Simulation summary

At the PBEsol level, Ru3ZnSi2 (P4/mmm) shows a volume per atom of 12.6 A^3/atom.

According to r2SCAN, the lanthanum yttrium zirconium oxide LaY3Zr4O14 (R-3m) has a volume per atom of 13.5 A^3/atom.

At the HSE06 level, the barium aluminum gallium oxide Ba2Al3GaO8 (P3) shows a volume per atom of 15.2 A^3/atom.

According to r2SCAN, intermetallic Hf2PdNi3Al2 (P3m1) has a volume per atom of 14.9 A^3/atom.

At the PBEsol level, Co14AgRh (Cm) shows a volume per atom of 11.0 A^3/atom.

In experiments on GeSe (Pnma), the volume is 22.57 Å³/atom (diffraction). According to HSE06, GeSe (P63/mmc) has a volume per atom of 22.5 A^3/atom.

At the r2SCAN level, intermetallic TiNb5Co8Ag2 (P2/m) (remark: doubtful) shows a volume per atom of 14.0 A^3/atom.

According to MEAM (force field), intermetallic CoNi3 (P4/mmm) has a volume per atom of 11.0 A^3/atom.

According to PBEsol, the hafnium zirconium selenide HfZrSe4 (Pc) has a volume per atom of 22.3 A^3/atom.

At the r2SCAN level, the scandium manganese cobalt carbide ScMnCo2C (P4/mmm) (remark: doubtful) shows a volume per atom of 11.5 A^3/atom.

According to GAM, NiAg7Al8 (Pm-3m) has a volume per atom of 16.3 A^3/atom.

According to r2SCAN, intermetallic Sc3Ru2Co (Cmmm) has a volume per atom of 15.9 A^3/atom.

At the PBEsol level, PdZn3 (I4/mmm) shows a volume per atom of 13.7 A^3/atom.

At the PBEsol level, BiSeCl (Pnma) shows a volume per atom of 27.7 A^3/atom.

At the LDA level, Cd3SbBr3 (Pm-3m) shows a volume per atom of 26.5 A^3/atom.

At the HSE06 level, the barium aluminum sulfide BaAl2S4 (P4/nbm) shows a volume per atom of 25.8 A^3/atom.

According to rev-vdW-DF2, PdSeS (P3m1) has a volume per atom of 18.4 A^3/atom.

According to SevenNet-0 (machine-learned potential), intermetallic MnCo2Pb (Fm-3m) has a volume per atom of 14.2 A^3/atom.

According to PBEsol, the indium gold zirconium telluride InAuZrTe3 (Cmcm) has a volume per atom of 26.4 A^3/atom.

Experiment gives CaZrO3 (Pm-3m) a volume of 12.99 Å³/atom (diffraction). According to MACE-MPA-0+D3(BJ) (machine-learned potential), CaZrO3 (R3c) has a volume per atom of 13.5 A^3/atom.

At the r2SCAN level, intermetallic CaPd3Au2 (R-3m) shows a volume per atom of 17.3 A^3/atom.

According to PBEsol, intermetallic Pd4Ni2Pt3 (Fmm2) has a volume per atom of 13.9 A^3/atom.

According to PET-OMat-S (machine-learned potential), the cesium nickel chloride Cs2NiCl5 (I4mm) has a volume per atom of 34.8 A^3/atom.

According to HSE06, Sr2Cu2ScAlN2 (Imma) has a volume per atom of 18.7 A^3/atom.

According to r2SCAN+SOC, SrCa2Pd2 (P4/mbm) has a volume per atom of 26.7 A^3/atom.

According to PET-OMat-S (machine-learned potential), stannite Cu2HgGeTe4 (I-42m) has a volume per atom of 29.6 A^3/atom.

At the r2SCAN+rVV10 level, Ge2SnCl8 (C2/m) shows a volume per atom of 26.7 A^3/atom.

At the PBEsol level, intermetallic Ca4Pd3Ag (Pmm2) shows a volume per atom of 23.3 A^3/atom.

At the MACE-MPA-0 (machine-learned potential) level, ZrPS (P4/nmm) shows a volume per atom of 16.6 A^3/atom.

At the HISS level, intermetallic Au6AgBi5In4 (Fmmm) shows a volume per atom of 23.2 A^3/atom.

According to MACE-MPA-0 (machine-learned potential), FeIr2 (C2/m) (remark: not the ground state) has a volume per atom of 13.6 A^3/atom.

According to PET-MAD-S 1.6 (machine-learned potential), BaRuPF (P4/nmm) has a volume per atom of 19.6 A^3/atom.